First-principles data

According to PBE0@PBE, CsTlCl₂ in P-3m1, trigonal (cell parameters taken from CsTlBr₂) has a calculated lowest direct bandgap of 5.448 eV.

At the HSE06 hybrid DFT level, a two-dimensional (2D) nanosheet of Sn₃S₂Se₄ shows a calculated lowest direct bandgap of 1.575 eV.

According to DFT (PBEsol), ordered K₁.₅Na₁.₅Cu₃As₂ in Cm, monoclinic ((001)-plane biaxial strain: -0.75%) has a calculated lowest direct bandgap of 0.726 eV.

According to DFT-LDA, SnMoS₄ in P-6m2, hexagonal ((0001)-plane biaxial strain: -1.2%) (remark: doubtful: the gap is so narrow that the bands may be crossed or inverted) has a calculated lowest direct bandgap of 1.062 eV.

At the GW (G0W0@PBE) level, ZrSnS2Se2 in C2 shows a calculated lowest direct bandgap of 2.188 eV.

According to HSE06 hybrid DFT, SrS₂ (strontium disulfide) in I4/mmm, tetragonal has a calculated lowest direct bandgap of 2.792 eV.

According to PBEsol0, delafossite copper aluminum oxide in R-3m, rhombohedral has a calculated lowest direct bandgap of 4.765 eV.

According to HSEsol, zinc blende gallium phosphide in F-43m, cubic has a calculated lowest direct bandgap of 2.792 eV. As measured, GaP (F-43m) has a smallest direct gap of 2.88 eV (0 K, optical absorption).

At the HSE06 hybrid DFT level, BaSrHfSnO6 in Pmmm shows a calculated lowest direct bandgap of 4.944 eV.

According to HSE06@PBE, ordered AlAs₀.₅Sb₀.₅ in C222, orthorhombic (uniaxial ε_[100] = -4.5%, ε_⊥ = 0) has a calculated lowest direct bandgap of 1.647 eV.

According to GW (G0W0@PBE), antifluorite sodium selenide in Fm-3m, cubic has a calculated lowest direct bandgap of 3.535 eV.

At the GW (G0W0@PBE) level, ordered SnZr₀.₅Ti₀.₅O₃ in P4mm, tetragonal (cell parameters taken from Pb₂ZrTiO₆) shows a calculated lowest direct bandgap of 3.075 eV.

At the HSEsol level, La₃YO₆ in Cm, monoclinic shows a calculated lowest direct bandgap of 5.369 eV.

According to DFT-LDA, PbSnO₃ (lead metastannate) in P4mm, tetragonal has a calculated lowest direct bandgap of 2.399 eV. Experimentally, PbSnO3 (Fd-3m) has a band gap of 2.8 eV (powder, UV-vis diffuse reflectance).

At the TPSS level, ordered BaCd₀.₅Hg₀.₅Te₂ in Pmn2₁, orthorhombic shows a calculated lowest direct bandgap of 1.049 eV.

At the DFT (PBE) level, ordered Hf₀.₅Zr₀.₅O₂ in I4₁/a, tetragonal shows a calculated lowest direct bandgap of 4.335 eV.